Simulation summary

Q: What does GFN1-xTB (tight binding) give for gallium nitride (remark: without LO-TO splitting)?
A: The highest optical phonon frequency at Γ is 461 cm^-1.
In experiments on it, the highest zone-centre phonon is 692 cm⁻¹ (300 K, inelastic x-ray scattering).

Task: estimate the mBEEF result for tetragonal Cs3AuBr2 (I4/mmm, no. 139).
Answer: electron effective mass 0.55 m_0

Q: What does GGA-PBEsol give for tetragonal zinc orthostannate (I-42m, no. 121)?
A: The frequency of the lowest Γ-point optical mode (negative values denote imaginary frequencies) is 121.8 cm^-1.

Q: What does r²SCAN give for rhombohedral CdHgZn2S4 (R3m, no. 160)?
A: The ρ_calc is 5.275 g/cm³, the mean nearest-neighbour distance is 2.403 Å, the length of lattice vector a is 3.972 Å, the c lattice constant is 39.54 Å and the average nearest-neighbor distance at the 4-coordinate S site is 2.449 Å.

Task: estimate the HSE06 result for cubic Ir3In (Pm-3m, no. 221).
Answer: mean density of states in a window of roughly ±0.2 eV centred on EF 0.654 states/eV per atom, polycrystalline shear modulus in the Voigt-Reuss-Hill approximation 90.05 GPa, Young's modulus (Voigt–Reuss–Hill average) 243.9 GPa, C11 339.1 GPa, C12 249.3 GPa and C44 143.1 GPa

Q: What does LDA give for trigonal SrCaAu2Sn2 (P-3m1, no. 164)?
A: The mean density of states in a window of roughly ±0.2 eV centred on EF is 0.337 states/eV per atom.

Task: estimate the GGA-PBEsol result for cubic Zr3As (Pm-3n, no. 223).
Answer: mean atomic volume 19.6 Å³ per atom

Q: What does HSE06 give for tetragonal Zn3IrAu2 (P4/mmm, no. 123)?
A: The E_f is -0.27 eV atom⁻¹.